[the Bethe-Salpeter equation (on r²SCAN's bands)] BaPbBr2F2 (P4mm): binding energy of the lowest singlet exciton by the Bethe-Salpeter equation = 0.387 eV, height of the first bright exciton above the lowest singlet = 0.000 meV, total oscillator strength of the first bright exciton = 0.73 per nm³, best-polarised oscillator strength of the first bright exciton = 2.2 per nm³, height of the lowest singlet exciton above the lowest triplet = 126.0 meV
[the Bethe-Salpeter equation (on r²SCAN's bands)] Li2ZnO2 (P42/nmc): binding energy of the lowest singlet exciton by the Bethe-Salpeter equation = 0.496 eV, height of the first bright exciton above the lowest singlet = 0.000 meV, total oscillator strength of the first bright exciton = 2.46 per nm³, height of the lowest singlet exciton above the lowest triplet = 107.2 meV
[r²SCAN+rVV10] Tl3InMo2O8 (P1): calculated least direct gap = 2.53 eV
[r2SCAN] Co2MnIn (Fm-3m): energy of formation = 0.03 eV/atom
[the Bethe-Salpeter equation (on r²SCAN's bands)] CaHF (calcium fluoride hydride) (P4/nmm), gap: HSE06: binding energy of the lowest singlet exciton by the Bethe-Salpeter equation = 0.850 eV, height of the first bright exciton above the lowest singlet = 680 meV, separation of the lowest singlet from the first that isn't dark = 680 meV, height of the lowest singlet exciton above the lowest triplet = 186.7 meV
[r2SCAN] LiMn2CuAs2 (P42/nmc): mean electron mass = 1.23 m_e
[r²SCAN+U] La2FeVO6 (P21/c): net moment = 0.30 μB/atom
[r²SCAN+rVV10, for the best-conducting or the mean polarisation] Hg3I (P-62m) (remark: above a zero of ε1 at 4.26 eV that is too damped to count): energy of the lowest plasmon for the best-conducting or the mean polarisation = 5.77 eV
[r2SCAN] CeRhGeN (P4/nmm): resistivity at 300 K of a square wire 8 nm wide in r2SCAN = 40.8 μΩ cm
[PBEsol] SrPd2H3 (I4/mmm): volume = 11.6 Å³/atom
[r²SCAN+rVV10] HgBi4P2 (C2/m): net moment = 0.00 μB/atom
[r2SCAN] RuP4 (ruthenium tetraphosphide) (C2/m): volume = 16.0 Å³/atom; vs measured: RuP4 (P-1): volume = 15.44 Å³/atom (diffraction)
[r²SCAN+rVV10] Ba2Pt2I (P63/mmc) (remark: the magnetic order is undecided): magnetisation = 0.02 T, size of the spin polarisation at Fermi level = 24 %, lead of parallel spins over the best other order = 0.0 meV per magnetic atom
[r²SCAN+D4] RhTe3 (Pmma): net moment = 0.00 μB/atom
[an optimally tuned hybrid (PBE-based)] chalcopyrite BeCN2: calculated excess of the least direct gap over the band gap, by the optimally tuned hybrid = 0.00 eV, tuned share of exact exchange at short range = 29.5 %, spread of the Wannier function that it's tuned on = 1.12 Å²
[r2SCAN] ordered Ga0.5Al0.5 (P63/mmc): density = 4.86 g/cm³, energy above competing phases = 95 meV/atom, cohesive energy = 3.12 eV/atom, states at Fermi level = 0.34 per eV per atom
[r2SCAN] Zr2Be3Si (Pmmn): net moment = 0.00 μB/atom
[HSE06 with spin-orbit coupling] La4BiO4(SO4)(OH)S2 (Pc): spin splitting at the conduction edge in HSE06 = 152 meV, Rashba coefficient of the conduction edge in HSE06 = 1.69 eV Å, share of the conduction edge's spins on one axis in HSE06 = 96 %, overall share of the conduction edge's spins on one axis in HSE06 = 94 %
[r2SCAN] CdZn3N2Cl2 (Pc): volume = 18.5 Å³/atom
[optB86b-vdW] YBi2O4Cl (P4/mmm): energy of formation = -2.22 eV/atom
[r2SCAN] type-d potassium trifluorocuprate(II): density = 4.00 g/cm³, energy above competing phases = -32 meV/atom, cohesive energy = 3.87 eV/atom
[r²SCAN+rVV10] Al2WO6 (R3): volume = 10.2 Å³/atom
[HSE06] half-Heusler LiCdSb: net moment = 0.00 μB/atom
[phonons alone in r²SCAN, at 300 K] CuZn3 (P63/mmc): mean free path of electrons at 300 K in r2SCAN = 23.2 nm